Simulation summary

We ran HSE on AgCrSe2 (P-3m1) and found that its calculated Eg is 0.59 eV. Experimentally, AgCrSe2 (ordered layered phase, R3m) has a band gap of 0.5 eV (single crystal, optical conductivity from reflectivity).
We ran r²SCAN on CrLaPoO₆ (P-31c) and found that its cell volume per atom is 14.1 Å3/atom.
When LiTl3F4 (Pmn21) is calculated with r²SCAN, the cell volume per atom is 19.4 Å3/atom.
When intermetallic Mg₃MnCo₂ (Fd-3m) is calculated with r²SCAN, the unscreened plasma frequency is 1.49 eV, the square root of the mean-square Fermi velocity is 1.43 ×10⁵ m/s and the ρ·λ is 35.6 ×10⁻¹⁶ Ω m².
When intermetallic PdPt₃Ga₂ (Pmc2₁) is calculated with r²SCAN, the cell volume per atom is 14.8 Å3/atom.
We ran r²SCAN on AgSe (P-1) and found that its distance between nearest selenium atoms is 2.45 angstrom and its minimum Ag–Se interatomic distance is 2.54 angstrom.
We ran HSE on Bi₂CuSe₄O₁₂ (P2₁/c) and found that its calculated smallest direct band-gap energy Eg,dir is 3.91 eV and its calculated fundamental gap including spin–orbit effects is 3.82 eV.
We ran r²SCAN on intermetallic SrCu₂Zn₄ (I4/mmm) and found that its resistivity–mean free path product along the worst axis is 14.0 ×10⁻¹⁶ Ω m².
When the niobium cobalt nitride Nb₃Co₃N (Fd-3m) is calculated with r²SCAN, the unscreened plasma frequency is 2.28 eV, the square root of the mean-square Fermi velocity is 1.76 ×10⁵ m/s, the ρ·λ is 18.8 ×10⁻¹⁶ Ω m² and the current spin polarization is 26 %.
We ran r²SCAN on the yttrium gold germanide Y₂AuGe₂ (C2/m) and found that its spontaneous magnetization is 0.040 T and its DOS spin polarization at EF is -34 %.
When intermetallic Nb₃Pt₄Al₂ (C2/m) is calculated with r²SCAN, the elastic shear modulus is 82.2 GPa, the E is 220 GPa, the Poisson's ratio σ is 0.34, the density ρ is 13.1 g/cm3, the bulk modulus (K) is 223 GPa and the elastic anisotropy index Aᵁ is 0.66.
We ran r²SCAN on the zirconium zinc aluminum germanide Zr₃ZnAl₃Ge₂ (P-62m) and found that its 4d orbital population per Zr atom (occupied states) is 3.3, its zirconium 4d band centre (filled states only, Fermi level at zero) is -2.53 eV, its 3d orbital population per Zn atom (occupied states) is 9.9, its zinc 3d band centre (filled states only, Fermi level at zero) is -8.53 eV, its 3p orbital population per Al atom (occupied states) is 2.3 and its aluminum 3p band centre (filled states only, Fermi level at zero) is -4.28 eV.